First-principles data

When Zr3PtS4Se2Te2 (P1) is calculated with rVV10, the bulk modulus is 31 GPa.

When Nb4B2SnGe (P-6m2) is calculated with GGA-PBEsol, the bulk modulus is 179 GPa.

We ran SevenNet-l3i5 (machine-learned potential) on K2Ag2ThS4 (C2/m) and found that its bulk modulus is 31 GPa.

We ran BEEF-vdW on SrMg4Sc (F-43m) and found that its bulk modulus is 34 GPa.

We ran PET-OMAD-S (machine-learned potential) on Zn7SeS5Te (Cm) and found that its bulk modulus is 69 GPa.

When lithium indium disulfide (R-3m) is calculated with PBEsol+D3, the bulk modulus is 58 GPa.

We ran PET-OMAD-S (machine-learned potential) on Ba2AuAs (R-3m) and found that its bulk modulus is 25 GPa.

We ran PET-OMat-S (machine-learned potential) on Nb3Pt2 (I4/mmm) and found that its bulk modulus is 208 GPa.

We ran GGA-PBEsol on AgZnAlS3 (Cm) and found that its bulk modulus is 75 GPa.

When HfMn4Zn (F-43m) is calculated with GGA-PBEsol, the bulk modulus is 222 GPa.

We ran GGA-PBEsol on Mo3Sb (Pm-3n) and found that its bulk modulus is 240 GPa.

We ran MACE-MPA-0 (machine-learned potential) on Ti2Pt2Ni2InAl (P-4m2) and found that its bulk modulus is 163 GPa.

We ran MACE-MPA-0 (machine-learned potential) on AgNi5 (Pmmm) and found that its bulk modulus is 170 GPa.

When Ag2HgZrSTe3 (Cm) is calculated with GGA-PBEsol, the bulk modulus is 32 GPa.

We ran SevenNet-l3i5 (machine-learned potential) on TaW2Ti (C2/m) and found that its bulk modulus is 217 GPa.

When Cd2SnSiSb4 (I-42m) is calculated with MACE-MPA-0 (machine-learned potential), the bulk modulus is 38 GPa.

We ran GGA-PBEsol on MgIn2TiO6 (R3) and found that its bulk modulus is 156 GPa.

When TiTa2Mo3 (Cmm2) is calculated with SevenNet-l3i5 (machine-learned potential), the bulk modulus is 197 GPa.

When NbAg2Au2 (Cm) is calculated with GGA-PBEsol, the bulk modulus is 164 GPa.

When Pt2AuCu (P4/mmm) is calculated with PET-OMat-S (machine-learned potential), the bulk modulus is 176 GPa.

When InGaBAs3 (Imm2) is calculated with PET-MAD-S 1.6 (machine-learned potential), the bulk modulus is 76 GPa.

When Sn4CO (P2/m) is calculated with GGA-PBEsol, the bulk modulus is 55 GPa.

When ZnSiSb2 (I-42d) is calculated with PET-MAD-S 1.6 (machine-learned potential), the bulk modulus is 55 GPa.

We ran GGA-PBEsol on Hf2N2S (P63/mmc) and found that its bulk modulus is 184 GPa.

When MgPd2As (Fm-3m) is calculated with GGA-PBEsol, the bulk modulus is 129 GPa.

We ran HISS on Hf4PtAg (P4/mmm) and found that its bulk modulus is 137 GPa.

When CsVTe2 (C2/c) is calculated with PET-OMat-S (machine-learned potential), the bulk modulus is 9 GPa.

When WMo2Al (Ama2) is calculated with EAM (force field), the bulk modulus is 248 GPa.

In experiments on LuVO4 (I41/amd), the bulk modulus is 147 GPa (powder, high-pressure X-ray diffraction in methanol-ethanol). We ran GGA-PBEsol on zircon-type lutetium vanadate and found that its bulk modulus is 147 GPa.

When PbSi7 (Cmm2) is calculated with GGA-PBEsol, the bulk modulus is 72 GPa.

When Rh4As4SO3 (Cm) is calculated with GGA-PBEsol, the bulk modulus is 155 GPa.

We ran GGA-PBEsol on Ga4Al2BSb7 (R3m) and found that its bulk modulus is 56 GPa.